First-principles data

Within PBEsol, Ag2Te (Cmcm) is found to have a bulk modulus K of 31 GPa. As measured, Ag2Te (monoclinic beta-Ag2Te, P21/c) has a bulk modulus of 66.48 GPa (powder, 300 K, high-pressure XRD).
Within HSE06, Mg2LaTaO6 (R-3) is found to have an enthalpy of formation of -3.0 eV per atom.
Within MACE-MPA-0 (machine-learned potential), TaCo4Al3 (P4/mmm) is found to have a bulk modulus K of 194 GPa.
Within LDA, Al4CO4 (Cmc21) (uniaxially strained by +1.5% along [001]) (remark: doubtful) is found to have a directional harmonic mean hole mass ⟨1/m_h*⟩⁻¹ of 5.510 m_e.
NiSiS (Pca21) (keeping the PtSiS lattice) was studied in LDA (remark: doubtful: the gap is so narrow that the bands may be crossed or inverted), where its theoretical E_g equals 0.1 eV.
Within LDA, Os4IrCoSi2 (P-4m2) (on the lattice of Mo4IrCoSi2) is found to have a N(E) within ~0.2 eV of E_F of 1.191 states/eV per atom, a near-E_F spin polarization of -17.06 %, a maximum site-projected spin moment of 1.112 Bohr magnetons, a MAE per atom (> 0 for easy axis) of -0.177 meV per atom, a uniaxial magnetocrystalline anisotropy constant K_u (positive for easy axis) of -2.114 MJ/m³ and a m_L (most magnetic element) of 0.062 Bohr magnetons.
AgGaSe2 (Ama2) was studied in MACE-MPA-0 (machine-learned potential), where its atomic volume equals 26 Å3/atom. Measurements on AgGaSe2 (I-42d) find a volume of 24.42 Å³/atom (diffraction).
MgMnCu2N (P4/mmm) was studied in PBEsol (remark: not the ground state), where its total magnetic moment per atom equals 0.5 μ_B/atom.
Within MN12-SX, CrAs2 (Pnn2) (at 10 GPa) is found to have a maximum site-projected spin moment of 3.051 Bohr magnetons.
LiLa2RuO6 (C2/m) was studied in HLE16, where its total magnetic moment per atom equals 0.3 μ_B/atom.
Within rev-vdW-DF2, ZrGe2SSe5 (Cm) is found to have a N(E) within ~0.2 eV of E_F of 0.277 states/eV per atom.
Hf5AlC2 (P-6m2) was studied in r2SCAN, where its N(E) within ~0.2 eV of E_F equals 0.353 states/eV per atom.
Rh8Ge (I4/mmm) was studied in r2SCAN+rVV10, where its theoretical E_g equals 0.0 eV.
Within HSEsol, hexagonal LiO (starting from the P63/mmc structure) is found to have a theoretical E_g of 4.3 eV. Experiment gives it an optical gap of 3.0 eV (powder, 295 K, UV/Vis diffuse reflectance).
ZrPd3Si5 (Imm2) was studied in r2SCAN, where its atomic volume equals 17 Å3/atom.
C4H8N12O6 (P21/c) was studied in HSEsol+SOC, where its theoretical E_g equals 3.1 eV.